Computed values

Task: estimate the MS2 result for Sc2ZnGa [Fm-3m].
Answer: average DOS within approximately ±0.2 eV of the Fermi level 0.631 states/eV per atom and ⟨v_F⟩ 3.453 10⁵ m/s

Q: What does HSE give for Zn3WN4 [I-42m]?
A: The computed E_g is 3.29 eV.
Measurements on Zn3WN4 (Pmn21) find a band gap of 4.0 eV (powder, diffuse reflectance).

Q: What does HSE give for TaRu2In [Fm-3m] (using the TaRu2Al cell parameters) (remark: doubtful)?
A: The computed E_g is 0.23 eV.

Q: What does r²SCAN give for CaZn2PBr3 [Pm] (remark: without LO-TO splitting)?
A: The highest optical phonon frequency at Γ is 376 cm⁻¹.

Q: What does r2SCAN+SOC give for CaPdAuGa [R3m]?
A: The formation energy is -0.68 eV atom⁻¹.

Task: estimate the LDA result for Be2Mg2STe3 [P-4m2].
Answer: lowest optical phonon frequency at Γ (imaginary shown as negative) 29.81 cm⁻¹

Q: What does GGA-PBEsol give for Cd3ZnTe3S [Pmm2] (+1% strain applied along the [001] axis)?
A: The strain energy is 0.256 meV atom⁻¹ and the tension-positive uniaxial stress is 0.279 GPa.

Task: estimate the GGA-PBEsol result for IrPd [P4/mmm].
Answer: lowest optical phonon frequency at Γ (imaginary shown as negative) 160.1 cm⁻¹, basal-plane resistivity due to electron-phonon scattering at 300 K 8.048 uOhm cm, ρ_ph(300 K) along c 7.662 uOhm cm, EPC constant λ 0.400 and average distance an electron travels between collisions at 300 K 6.779 nm

Q: What does GGA-PBEsol give for Y3Lu3WO12 [R3]?
A: The speed of sound (shear waves, polycrystal) is 2.998 km s⁻¹ and the θ_D^el is 424.8 K.

Task: estimate the r²SCAN result for Rb4MgP2 [R-3m] (using the Rb4CdP2 cell parameters) (remark: without LO-TO splitting).
Answer: highest optical phonon frequency at Γ 474 cm⁻¹

Q: What does GGA-PBEsol give for Hf2OS [P63/mmc]?
A: The V/N is 13.9 Å³ per atom.

Q: What does r²SCAN give for V2GaC [P63/mmc] (+3.6% strain applied along the [11-20] axis)?
A: The V/N is 12.0 Å³ per atom.